Computed values

monoclinic CCrNTi in Cm, monoclinic; PBEsol; volume 9 Å³/atom
trigonal Pb2SSe2TeZn2 in P3m1, trigonal; PBEsol; density 6.087 g/cm³; mean distance to the nearest neighbour 2.574 Å; lattice constant a 4.071 Å; lattice constant c 16.40 Å; mean distance from the Pb site to its 4 nearest neighbours 2.974 Å
rutile germanium(IV) oxide in P42/mnm, tetragonal; PBE (remark: doubtful); static dielectric constant 15; vs expt.: static permittivity = 14.5 (single crystal, in the basal plane, infrared reflectance)
hexagonal B2Mn3O12Sr3 in P-62m, hexagonal; PBE+U; largest spin moment on one atom 3.190 μB
tetragonal GST-124 (GeSb2Te4) in I-4m2, tetragonal; PBE; volume 32 Å³/atom
orthorhombic O6Pb2TaY in Amm2, orthorhombic; PBE; hole mass (harmonic mean over directions) 0.765 m_e
orthorhombic Hf3N2Zr in Amm2, orthorhombic, -2% equibiaxial strain in (001); PBE; longest distance from Hf to its first shell of neighbours 2.259 Å; strain normal to the (001) plane 1.257 %
trigonal Al5CuNiPt2 in P3m1, trigonal, ε_[0001] = -1.5%, uniaxial; PET-MAD-S 1.6 (machine-learned potential); volume 16 Å³/atom
orthorhombic Al3B5N8 in Pmm2, orthorhombic; PET-MAD-S 1.6 (machine-learned potential) (remark: doubtful: it includes the strain energy of another functional's geometry); formation energy -1.0 eV/atom
orthorhombic Al2O5Sn in Cmcm, orthorhombic; HSE06@PBE; computed smallest direct gap 5.104 eV
tetragonal Ba2O6TiZr in P4/mmm, tetragonal, relaxed from P4/mmm; MACE-MPA-0 (machine-learned potential); formation energy -3.3 eV/atom
orthorhombic Br3Cl3Cs2Tl2 in Fmm2, orthorhombic, ε_[010] = +1.6%, uniaxial; PBEsol; mean electron effective mass 0.23 m_e